DFT (PBE) predicts that HfZr$_2$O$_6$ (space group Immm, no. 71) has a V/N of 11 Å^3/atom.
PET-OMat-S (machine-learned potential) gives Pb$_2$TiVS$_6$ (space group Pmm2, no. 25) (biaxial ε$_∥$ = +0.8%, (001) plane) (remark: doubtful: it relaxed to a cell whose proportions differ from the given one's by over 8%) a V/N of 25 Å^3/atom.
DFT-LDA predicts that Pb$_3$MgSnS$_5$ (space group I4mm, no. 107) (biaxial ε$_∥$ = +2%, (100) plane) has a V/N of 24 Å^3/atom.
PET-OMat-S (machine-learned potential) predicts that Sn$_3$GeTe$_4$ (space group R3m, no. 160) (biaxial ε$_∥$ = -1.2%, (10-10) plane) has a V/N of 32 Å^3/atom.
DFT (PBEsol) predicts that Ga5PAsSb3 (space group R3m) has a V/N of 26 Å^3/atom.
DFT (PBE) predicts that hexagonal cadmium sulfide has a V/N of 26 Å^3/atom. In experiments on it, the volume is 25.12 Å³/atom (diffraction).
DFT (PBEsol) predicts that Y$_2$CoNiO$_6$ (space group P4mm, no. 99) has a V/N of 10 Å^3/atom.
DFT (PBEsol) gives Pt$_2$Pd$_2$GeSi$_3$ (space group Pm, no. 6) (P = 10 GPa) a V/N of 14 Å^3/atom.
PET-OMAD-S (machine-learned potential) predicts that In$_4$N$_3$As (space group Amm2, no. 38) (biaxial ε$_∥$ = -2%, (010) plane) has a V/N of 18 Å^3/atom.
PBE+D4 gives rocksalt barium oxide (space group Fm-3m, no. 225) a V/N of 22 Å^3/atom.
DFT (PBE) gives MgZnW$_2$O$_8$ (space group P2, no. 3) (biaxial ε$_∥$ = +2%, (001) plane) a V/N of 12 Å^3/atom.
PET-OMat-S (machine-learned potential) predicts that TaZrN2 (space group P-6m2) has a V/N of 12 Å^3/atom.
DFT (PBEsol) gives beta′-molybdenum trioxide (biaxial ε$_∥$ = +0.5%, (001) plane) a V/N of 14 Å^3/atom. When unstrained MoO3 (P21/c) is measured, the volume is 13.18 Å³/atom (diffraction).
PET-OMat-S (machine-learned potential) predicts that TaMo$_3$N$_4$ (space group P-3m1, no. 164) has a V/N of 10 Å^3/atom.
PET-OMAD-S (machine-learned potential) gives HfZrSi$_2$ (space group Cmmm, no. 65) a V/N of 17 Å^3/atom.
Buckingham (force field) gives titanium dioxide-B (under uniaxial strain of +3.6% in the [001] direction) a V/N of 12 Å^3/atom. Experiment gives unstrained TiO2 (P42/mnm) a volume of 10.41 Å³/atom (diffraction).
SevenNet-l3i5 (machine-learned potential) predicts that ZrIr4Zn (space group F-43m) has a V/N of 17 Å^3/atom.
r2SCAN meta-GGA predicts that SiO$_2$ (silica) (space group P6$_2$22, no. 180) has a V/N of 14 Å^3/atom. Experimentally, SiO2 (P6222) has a volume of 13.23 Å³/atom (diffraction).
optB88-vdW predicts that tetragonal PbTiO3 (space group P4mm) (-1% biaxial strain in the (110) plane) has a V/N of 13 Å^3/atom. In the lab, unstrained PbTiO3 (P4mm) shows a volume of 12.67 Å³/atom (158 K, diffraction).
GFN1-xTB (tight binding) gives Sn$_5$Si$_3$ (space group P3m1, no. 156) a V/N of 29 Å^3/atom.
rev-vdW-DF2 predicts that WO$_2$ (tungsten dioxide) (space group R3m, no. 160) has a V/N of 12 Å^3/atom. When WO2 (P21/c) is measured, the volume is 11.09 Å³/atom (diffraction).
DFT (PBEsol) predicts that Cd$_3$ZnS$_2$Se$_2$ (space group R3m, no. 160) (biaxial ε$_∥$ = -3%, (11-20) plane) has a V/N of 24 Å^3/atom.
DFT (PBEsol) predicts that Ga$_2$NP (space group R-3m, no. 166) has a V/N of 13 Å^3/atom.
WC predicts that In$_2$O$_3$ (indium oxide) (space group C2/m, no. 12) has a V/N of 13 Å^3/atom. Experimentally, In2O3 (R-3c) has a volume of 12.61 Å³/atom (diffraction).